First-principles data

GGA-PBEsol predicts that Hf2Si3C5 (space group R3m) has an electron effective mass of 0.68 m_e. MEAM (force field) predicts that MnFeNi2 (space group I-4m2) (+3.6% biaxial strain in the (001) plane) (remark: not the ground state) has an energy relative to the unstrained cell of 15.94 meV/atom and a mean in-plane stress, positive in tension of 5.318 GPa. r²SCAN predicts that Ga4AlP2Sb3 (space group R3m) (remark: doubtful: it includes the strain energy of another functional's geometry) has a formation energy of -0.26 eV/atom. PBE+U gives Dy2Gd2B5 (space group Pbam) a volume of 18.7 Å³/atom. GGA-PBEsol gives HfRuPtSi2 (space group I-4m2) a volume of 15.2 Å³/atom. GGA-PBE predicts that Ga3AlN4 (space group Pm) (-1% biaxial strain in the (001) plane) has a volume of 11.3 Å³/atom. MACE-MPA-0 (machine-learned potential) gives InP ((001) plane strained biaxially by +0.5%) an energy relative to the unstrained cell of 0.333 meV/atom and a mean in-plane stress, positive in tension of 0.398 GPa. PBEsol0 gives Pb2SnSeTe2 (space group Imm2) a calculated smallest direct gap of 1.097 eV. r²SCAN+D4 gives Al3B5As8 (space group Cm) (+2% (010) biaxial strain, out-of-plane dimension fixed) a density of states within about 0.4 eV of the Fermi level of 0.086 states/eV per atom. GLLB-SC gives HfSi4C5 (space group Cm) an electron effective mass of 0.54 m_e. GGA-PBE gives CdHgS2 (space group P-4m2) a shear modulus (Hill average) of 16.40 GPa, a Young's modulus (Hill average) of 44.41 GPa, an elastic constant C11 of 78.89 GPa, an elastic constant C12 of 29.43 GPa and an elastic constant C13 of 44.63 GPa. GGA-PBE predicts that ScAl2N3 (space group P3m1) ((0001) plane strained biaxially by -1%) has a volume of 11.8 Å³/atom. PET-OMAD-S (machine-learned potential) predicts that CdHgZn2Se4 (space group P3m1) (P3m1 order with 10% unlike pairs) has an energy relative to the P3m1 order with 20% unlike pairs of 0.279 meV/atom. PET-OMAD-S (machine-learned potential) gives SnCd2Se3 (space group I4/mmm) (+1.2% biaxial strain in the (100) plane) a volume of 23.8 Å³/atom. MS2 gives gray antimony (Sb) (at p = 1.5 GPa) a volume of 28.5 Å³/atom. In the lab, Sb (R-3m) at ambient pressure shows a volume of 29.99 Å³/atom (78 K, diffraction). GW (G0W0 from PBE) gives Sn2Ge2SeTe3 (space group Pm) (+1% (001) biaxial strain, out-of-plane dimension fixed) a calculated smallest direct gap of 0.805 eV.